revPBE gives the point defect Al_Ge (site 3 of 3) in Ge₃Si₅ in P3m1, No. 156 (1 in every 12 substituted) a substitution energy of 0.47 eV.
MACE-MPA-0 (machine-learned potential) gives the point defect O_N (next to 1 Hf, 1 Ti and 4 Zr) in hafnium zirconium titanium nitride HfZr₂Ti₂N₅ in Cm, No. 8 (1 in every 15 substituted) a substitution energy of -1.64 eV.
DFT (PBE) gives the (110) surface of TaCo2Ag in Fm-3m (4.3 Å film) a mean distance to the nearest neighbour of 2.463 Å, a distance between the film's outermost nuclei of 2.975 Å and a shortest distance between two atoms of 2.372 Å.
HSE06+D3(BJ) predicts that the point defect C_N (site 6 of 6) in indium gallium nitride InGa₅N₆ in Pm, No. 6 (dopant: C, 8.33%) (remark: doubtful) has a net spin moment of the cell of 0.001 μB and a largest spin moment on one atom of 0.000 μB.
PET-OMat-S+D3(BJ) (machine-learned potential) gives K2Ag2TiTe4 in P42/mcm an energy of formation of -0.65 eV/atom.
rev-vdW-DF2 gives the (100) surface of NbAs in I41md (8.6 Å film) (remark: doubtful: it includes the strain energy of another functional's geometry) a surface energy of 2.49 J/m2.
DFT (PBEsol) gives the (11-20) facet of K₄SeTe in R-3m, No. 166 (slab thickness = 8.3 Å) a mean distance to the nearest neighbour of 3.259 Å, a distance between the film's outermost nuclei of 5.637 Å and a shortest distance between two atoms of 3.190 Å.
Experimentally, Al2O3 (phase not stated) has a mean surface energy of 0.905 J/m² (face). WC gives the (100) surface of theta-Al2O3 in C2/m (17.4 Å film) (remark: doubtful: it includes the strain energy of another functional's geometry) a surface energy of 0.99 J/m2.
rVV10 gives the point defect Sb_Mo (site 4 of 4) in Mo₂S₂SeTe in P3m1, No. 156 (1 in every 12 substituted) a substitution energy of 3.58 eV.
Experiment gives GaP (F-43m) a surface energy of 1.5 J/m² (single crystal, (110) face, indentation bend fracture). PBE+D3 predicts that the (10-10) facet of hexagonal gallium monophosphide (slab thickness = 13.3 Å) (remark: doubtful: it includes the strain energy of another functional's geometry) has a surface energy of 0.88 J/m2.
DFT (r2SCAN) gives intermetallic Cu₂PdSn in P2₁/m, No. 11 a volume of 14.8 Å³/atom.
mBJ predicts that MgPb4Se3Te2 in Cm (remark: doubtful) has a mean electron mass of 0.26 m_e.
Measurements on bulk TlI (Cmcm) find a band gap of 2.79 eV. DFT-LDA predicts that the (001) facet of rock-salt thallium monoiodide (slab thickness = 3.6 Å) has a calculated smallest direct gap of 2.538 eV.
DFT (PBE) gives the (010) facet of GaAl₂As₂P in Cm, No. 8 (slab thickness = 4.0 Å) a surface energy of 0.57 J/m2.
MACE-MPA-0 (machine-learned potential) predicts that the neutral point defect Hᵢ in θ-tantalum(III) nitride (36-atom supercell, Ta-rich conditions) has a defect formation energy of 0.48 eV.
DFT (PBE) predicts that the (10-10) facet of calcium silver phosphide CaAgP in P-62m, No. 189 (slab thickness = 12.2 Å) (remark: doubtful) has a work function of 2.57 eV.
DFT (PBEsol) predicts that the point defect Ge_B (site 2 of 2) in InB₂N₃ in Cmc2₁, No. 36 (1 in every 16 substituted) has a lattice constant a of 2.806 Å, a lattice constant b of 16.38 Å, a lattice constant c of 4.454 Å, a mean distance from the doped site to its 4 nearest neighbours of 1.854 Å and a change in volume per atom of 3.074 %.
As measured, Li2CO3 (C2/c) has an optical gap of 7.5 eV (roughly, between 7.1 and 7.6 eV by the onset's assumed shape, at 295 K, by reflection electron energy loss spectroscopy). HSE06@PBE gives dilithium carbonate in C2/m, No. 12 a calculated band gap of 6.57 eV.
DFT (PBEsol) gives intermetallic Cs₄Au₇Sn₂ in R-3m, No. 166 a density of states within about 0.4 eV of the Fermi level of 0.258 states/eV per atom.
DFT (PBE) gives Sn₃GeHfSiN₈ in Pm, No. 6 a density of 5.847 g/cm³, a mean distance to the nearest neighbour of 1.912 Å, a lattice constant a of 8.531 Å, a lattice constant b of 3.296 Å, a lattice constant c of 8.596 Å and a β of the conventional cell of 118.6 °.
DFT (PBE) predicts that Ba substituting for Sr (site 2 of 2) in Sr3HfTi2O9 in P4/mmm (1 in 6) has a lattice constant a of 4.040 Å, a lattice constant c of 12.02 Å, a mean distance from the doped site to its 12 nearest neighbours of 2.855 Å and a change in volume per atom of 1.083 %.
WC predicts that the (100) facet of argutite (germanium(IV) oxide) (slab thickness = 6.7 Å) has an electron affinity of 6.34 eV.
DFT-LDA gives the nickel gallium silicide Ni₆GaSi in P4/mmm, No. 123 a lattice constant a of 3.459 Å, a lattice constant c of 6.917 Å, a density of 9.026 g/cm³, a mean distance to the nearest neighbour of 2.418 Å and a mean distance from Ga to its 12 nearest neighbours of 2.471 Å.
TPSS gives Al₄Sb₃N in P-43m, No. 215 a volume of 23.3 Å³/atom.
PET-OMat-S (machine-learned potential) gives Sn₃GeSi₂N₈ in Pm, No. 6 an energy of formation of -0.17 eV/atom.
DFT (PBE) predicts that a neutral Te vacancy (site 3 of 5) in As2Sb2SeTe5 in Cm (30-atom cell, from the pure elements) has a defect formation energy of 1.24 eV.
DFT (PBEsol) predicts that the point defect Pb_Ti in sodium titanium oxide NaTiO₂ in R3m, No. 160 (1 in every 7 substituted) has a substitution energy of 5.76 eV.
MACE-MPA-0+D3(BJ) (machine-learned potential) gives the neutral point defect S_Te in WMoS₃Te in Imm2, No. 44 (24-atom supercell, referenced to the pure elements) a defect formation energy of -1.51 eV.
DFT (PBEsol) predicts that the (11-20) surface of Cd5S2SeTe2 in R3m (8.7 Å film) has an ionization energy of 5.57 eV.
When CdTe (zinc blende, F-43m) is measured, the electron affinity is 4.28 eV (300 K). DFT (PBE) predicts that the (10-10) surface of wurtzite CdTe in P63mc (12.1 Å film) has an electron affinity of 4.12 eV.
PBEsol+D3 predicts that a 2D sheet of indium gallium selenide In₃GaSe₄ in Cm, No. 8 (1-layer slab) has a calculated smallest direct gap of 1.640 eV.
Measurements on Fe2TeO6 (P42/mnm) find a volume of 10.69 Å³/atom (diffraction). DFT (PBE) gives iron(III) tellurate in P4₂/mnm, No. 136 (remark: not the ground state) a volume of 10.9 Å³/atom.